Computed values

compound & space group & case & method & remark & result & measured \\
\hline
InAl2 & I4/mmm & at 4 GPa & DFT-PBE & doubtful & avg. Fermi velocity v$_{F}$ 11.71 10⁵ m/s & - \\
PdAg$_{7}$ & Pmm2, #25 & - & MACE-MPA-0 (machine-learned potential) & - & lowest optical-branch frequency at the BZ center (negative for an imaginary mode) 49.57 1/cm & - \\
copper & - & - & DFT-PBE & - & second-order elastic constant C$_{44}$ 81.92 GPa; polycrystalline Poisson's ratio ν (Hill average) 0.338; isotropic aggregate V$_{P}$ 4.929 km/s; aggregate shear-wave velocity V$_{S}$ 2.437 km/s; Debye temperature derived from elastic moduli 357.0 K & C44 = 75.7 GPa (fcc), Poisson's ratio = 0.34 (fcc, 293 K), longitudinal speed of sound = 4600 m/s (293 K), transverse speed of sound = 2.33 km/s (polycrystal), Debye temperature = 315 K (fcc, 298 K) \\
LiAg$_{5}$Pb$_{2}$ & Pm, #6 & - & LAK & - & N(E) within ~0.2 eV of E$_{F}$ 0.255 states/eV per atom & - \\
ordered Mg$_{0.5}$Zn$_{0.5}$O & P3m1, #156 & +3% (0001) biaxial strain, out-of-plane dimension fixed & DFT-PBE & - & low-frequency dielectric constant 9.0 & - \\
HfSiO4 & F-43m & - & DFT-r2SCAN & - & average volume per atom 23.2 Å³ per atom & HfSiO4 (I41/amd): volume = 10.73 Å³/atom (diffraction) \\
wurtzite zinc telluride & - & - & B3LYP & - & calculated minimum direct band gap 2.582 eV & ZnTe (P63mc): band gap = 2.3 eV (nanostructure, micro-photoluminescence of single nanowires at room temperature) \\
CrFeCuIn & P4mm, #99 & under 8 GPa & DFT-PBEsol & not the ground state & (V − V$_{0}$)/V$_{0}$ -5.654 % & - \\
RuIrO$_{4}$ & Cmmm, #65 & biaxially strained by -1.6% in the (010) plane & DFT-PBEsol & - & calculated band gap 0.00 eV & - \\
zinc-blende scandium nitride & F$\bar{4}$3m, #216 & - & DFT-HSE06 & - & calculated band gap 3.63 eV & ScN (Fm-3m): band gap = 0.9 eV \\
Mg$_{2}$HgS$_{2}$Se & P3m1, #156 & - & DFT-PBEsol & doubtful & relative permittivity ε$_{r}$ (electronic contribution, averaged over directions) 6.732; orientationally averaged refractive index in the long-wavelength limit 2.595 & - \\
ordered In$_{0.5}$Ga$_{1.5}$O$_{3}$ & Cm, #8 & biaxially strained by +1.5% in the (001) plane & GFN1-xTB (tight binding) & - & average volume per atom 12.1 Å³ per atom & - \\